DFT (PBE) run on ruthenium [Fm-3m] finished: c44 = 249.1 GPa, Poisson's ratio (Hill) = 0.251, isotropic aggregate V_P = 6.811 km/s, aggregate shear-wave velocity V_S = 3.927 km/s, Debye temperature from elastic wave velocities = 540.0 K [measured: Ru (P63/mmc): Poisson's ratio 0.245 (single crystal, Hill average of measured single-crystal constants), longitudinal speed of sound 6.75 km/s (single crystal), Debye temperature 600 K (0 K); Ru (hcp, P63/mmc): transverse speed of sound 3740 m/s, or 3.74 km/s]
PET-MAD-S 1.6 (machine-learned potential) run on YAlN₂ [R-3m] finished: c44 = 131.7 GPa, Poisson's ratio (Hill) = 0.248, isotropic aggregate V_P = 7.987 km/s, aggregate shear-wave velocity V_S = 4.624 km/s, Debye temperature from elastic wave velocities = 678.6 K